First-principles data

LaBN [C2/m]
functional: r²SCAN
volume: 15 Å³/atom

Cd4KP3 [R-3m, no. 166]
functional: r²SCAN
r2SCAN-calculated ε_inf: 10.55

wolframite indium orthotantalate [P2/c, no. 13]
functional: TASK
calculated energy difference ΔE_g between the smallest direct and fundamental band gaps in TASK: 0.19 eV

TaHgF6 [C2/m, no. 12]
functional: the Bethe-Salpeter equation (on r²SCAN's bands)
E_b^BSE (lowest singlet exciton): 2.156 eV
first bright exciton energy above S_1: 0.000 meV
energy of the first non-dark singlet exciton relative to the lowest singlet: 0.000 meV
total oscillator strength per unit volume of the lowest-energy bright exciton: 2.09 per nm³
f_osc (first bright exciton, optimal polarization): 6.3 per nm³
singlet–triplet exchange splitting of the lowest exciton: 1356.9 meV

Sn2CaBaO6 [Pmc21, no. 26]
functional: HSE
volume: 13 Å³/atom

InHf2B2 [P-6m2, no. 187]
functional: r²SCAN
solar absorption efficiency of a flat surface: 49 %
localized surface plasmon resonance quality factor −ε_1/ε_2 at 633 nm: 0.00
optical reflectivity at a wavelength of 633 nm: 46 %
variation of reflectance R with polarisation at 633 nm: 1 points
ratio of the second-largest to the largest principal plasma energy: 1

Sc2B [R-3m, no. 166]
functional: DFT-LDA
volume: 16 Å³/atom

TiRa2O4 [C2/m, no. 12]
functional: G0W0@r²SCAN
minimum direct gap from r²SCAN-based G₀W₀: 5.60 eV
r2SCAN-based G0W0 direct–fundamental gap difference: 0.10 eV

Be4Na2O5 [Cm, no. 8]
functional: r²SCAN
ΔE_f: -2.5 eV/atom

HfZnN2 [P3m1, no. 156]
functional: GGA-PBE
ΔE_f: -0.9 eV/atom

Rh4Ru2Zr3B6 [P1, no. 1]
functional: r²SCAN
volume: 12 Å³/atom

In3Ti4Ta3O20 [Cmm2]
functional: a learned potential, harmonic, on a structure that the potential relaxed and DFT didn't
frequency of the softest zone-centre optic mode with a machine-learning interatomic potential (negative when imaginary): -147 cm-1
highest Γ-point phonon frequency without LO-TO splitting (machine-learning potential): 858 cm-1
lowest phonon frequency at cell-doubling wavevectors from a machine-learning potential (negative if imaginary): -146 cm-1
largest imaginary phonon frequency from a machine-learning potential (given as negative, 0 if none): -147 cm-1
highest phonon wavenumber calculated with a machine-learning force field: 907 cm-1

In2RhLa [Cmcm, no. 63]
functional: r²SCAN
density: 8.42 g/cc
energy relative to competing phases: -47 meV/atom
cohesive energy: 4.31 eV/atom
DOS at the Fermi level: 0.40 per eV per atom

MnPd3N [Pm-3m]
functional: r²SCAN, from the Fermi surface
directionally averaged Drude plasma energy: 3.87 eV

VCuK2S4 [Fddd, no. 70]
functional: r²SCAN
density: 2.67 g/cc
energy relative to competing phases: 17 meV/atom
cohesive energy: 3.94 eV/atom

ZnLi2Ge3 [Pmn21, no. 31]
functional: r²SCAN
solar absorption efficiency of a flat surface: 51 %
localized surface plasmon resonance quality factor −ε_1/ε_2 at 250 nm: 0.94
optical reflectivity at a wavelength of 250 nm: 66 %
light transmittance τ_v of a layer of thickness 10 nm under daylight illumination: 14 %
variation of reflectance R with polarisation at 250 nm: 1 points
ratio of the second-largest to the largest principal plasma energy: 0.63

ScBa2HO3 [I4mm, no. 107]
functional: HSE
calculated E_g (direct): 5.12 eV

Li5BiSe4 [Immm]
functional: r²SCAN+rVV10
density: 4.33 g/cc
energy relative to competing phases: 58 meV/atom
cohesive energy: 3.27 eV/atom

ZrGa3 [I4/mmm]
functional: GGA-PBEsol
intrinsic resistivity at 300 K: 13 μΩ-cm

SnCsSb [P212121, no. 19]
functional: r²SCAN+rVV10
ΔE_f: -0.4 eV/atom

Lu2CaBaF10 [I4/mmm, no. 139]
functional: r²SCAN
density: 6.35 g/cc
energy relative to competing phases: 6 meV/atom
cohesive energy: 5.88 eV/atom

ZnCuBa3Sb3 [P-6, no. 174]
functional: HSE
calculated band gap: 0.5 eV

SnCdGeS4 [I-4, no. 82]
functional: r²SCAN, of the electrons alone, at long wavelengths
optical anisotropy Δn: 0.022
index of refraction: 2.928

CdAg5TlSe4 [Cm, no. 8], element: Tl
functional: PET-MAD, harmonic, on a structure that the potential relaxed and DFT didn't
rms displacement of Tl along one axis at 298 K from a machine-learned potential: 0.214 angstrom

Ba5Si3 [I4/mcm, no. 140]
functional: r²SCAN+rVV10
volume: 37 Å³/atom
experiment: Ba5Si3 (P4/ncc): volume 36.84 Å³/atom (298 K, diffraction)

AlInCu2Te4 [I-4, no. 82]
functional: HSE
calculated E_g (direct): 1.56 eV
density: 5.56 g/cc
energy relative to competing phases: 2 meV/atom

MgCa3Si2 [P21/m, no. 11]
functional: r²SCAN
largest principal effective mass of holes: 1.02 m0
density of states effective mass of holes m_dh: 0.61 m0
separation ΔE between the top valence band and the next lower band at the hole band edge: 0.31 eV
minimum energy spacing between the highest and second-highest valence bands near the band edge: 0.12 eV
contrast between electron and hole directions: 44.2
averaged effective mass of the heavier carrier type (electron or hole): 0.45 m0

LiMnSb [P4/nmm]
functional: r²SCAN+rVV10
calculated band gap: 0.8 eV

Sn2TlI5 [I4/mcm, no. 140]
functional: r²SCAN+rVV10
electron density-of-states effective mass: 0.93 m0
minimum directional electron effective mass: 0.22 m0
energy separation to the next conduction band at the CBM: 1.10 eV
density of states effective mass of holes m_dh: 2.98 m0
smallest principal effective mass of holes: 1.10 m0
largest principal effective mass of holes: 1.23 m0

NbBaO2N [Pmc21, no. 26]
functional: r²SCAN+rVV10
remark: without LO-TO splitting
maximum zone-center phonon frequency (no LO-TO splitting): 937 cm-1

BaLa2GeF4 [R-3m]
functional: r²SCAN+rVV10
net spin moment: 0.0 μB/atom

SrLi10Ge6O18 [P1, no. 1]
functional: r²SCAN
volume: 11 Å³/atom